Calculated properties

When CaZn4SeTe4 (space group Imm2) is calculated with PBEsol, the electron effective mass m* is 0.12 m₀.
We ran PBEsol on Al3CuLa (space group I4mm, No. 107) and found that its ρ_ab (phonon-limited, 300 K) is 11.67 micro-ohm cm, its phonon-limited resistivity along the c axis at room temperature is 17.70 micro-ohm cm, its electron-phonon coupling strength λ is 0.205 and its mean free path l_e of conduction electrons at room temperature is 16.76 nm.
We ran LAK on RbGeO6I (space group P312, No. 149) and found that its V/N is 15.7 Å3/atom.
We ran AM05 on Sn2Au2Ba (space group I4/mmm, No. 139) (remark: doubtful: it relaxed to a cell whose proportions differ from the given one's by over 8%) and found that its wavenumber of the lowest-lying optical phonon at the Brillouin zone centre (negative if imaginary) is 43.68 cm⁻¹.
When Ge2Bi2Te5 (space group R3m, No. 160) is calculated with r²SCAN+rVV10, the wavenumber of the lowest-lying optical phonon at the Brillouin zone centre (negative if imaginary) is 25.33 cm⁻¹.
We ran PET-OMat-S (machine-learned potential) on ordered Mg0.5Zn0.5O (space group P-4m2, No. 115) (at 10 GPa) and found that its V/N is 11.5 Å3/atom.
When AlCuPd2 (space group I4/mmm, No. 139) is calculated with LDA, the V/N is 13.1 Å3/atom.
We ran PET-OMat-S (machine-learned potential) on RhPSe (space group P213) (at 10 GPa) and found that its V/N is 15.7 Å3/atom.
We ran HSE06 on CrB-type scandium monosilicide (remark: without LO-TO splitting) and found that its highest Γ-point phonon frequency is 402 cm⁻¹.
We ran PET-OMAD-S (machine-learned potential) on ordered In0.25Ga0.75Sb0.5As0.5 (space group R3m, No. 160) and found that its wavenumber of the lowest-lying optical phonon at the Brillouin zone centre (negative if imaginary) is 32.56 cm⁻¹.
When ZnAg2GeTe4 (space group I-42m, No. 121) is calculated with AM05, the electronic DOS in a window of about ±0.2 eV centered on the Fermi energy is 0.115 states/eV per atom.
When Ca3BN3 (space group P4/mmm, No. 123) is calculated with PBEsol, the computed minimum direct band gap is 0.516 eV.
We ran PBEsol on In4AsPSb2 (space group Cm) (remark: without LO-TO splitting) and found that its highest Γ-point phonon frequency is 299 cm⁻¹.
When Li3AgSr4As4 (space group I-42m) is calculated with PBEsol (remark: doubtful), the harmonic mean of the directional hole effective masses is 0.219 m₀.
We ran PBEsol on antiperovskite Co3ZnN and found that its V/N is 10.0 Å3/atom.
We ran PBEsol on Sn2Sc6O (space group Fm-3m, No. 225) (remark: without LO-TO splitting) and found that its highest Γ-point phonon frequency is 411 cm⁻¹.
When unstrained Sc3InN (Pm-3m) is measured, the volume is 17.60 Å³/atom (diffraction). When antiperovskite Sc3InN (space group Pm-3m) (-3% uniaxial strain along [111]) is calculated with PET-MAD-S 1.6 (machine-learned potential), the V/N is 17.3 Å3/atom.
When AuBa2P (space group R-3m, No. 166) is calculated with MACE-MPA-0 (machine-learned potential), the formation energy is -0.87 eV/atom.
When CdAg3 (space group Pm-3m, No. 221) (on the lattice of Ag3In) is calculated with HSE06, the wavenumber of the lowest-lying optical phonon at the Brillouin zone centre (negative if imaginary) is 95.76 cm⁻¹.
When Li2RbAs (space group R-3m, No. 166) is calculated with PET-MAD-S 1.6 (machine-learned potential) (remark: without LO-TO splitting), the highest Γ-point phonon frequency is 443 cm⁻¹.
When Al2BAs3 (space group I-4m2, No. 119) is calculated with PBEsol, the V/N is 19.6 Å3/atom.
When PbZrHf2O8 (space group I-4, No. 82) is calculated with PBEsol, the total (electronic + ionic) dielectric constant is 79.3.
We ran r²SCAN on NbRb2SeBr5 (space group I4mm, No. 107) and found that its orientationally averaged electronic relative permittivity ε_r,∞ is 3.855 and its orientationally averaged refractive index in the long-wavelength limit is 1.963.
We ran HSE06 on B4N3As (space group P3m1) and found that its computed VBM–CBM gap is 0.00 eV.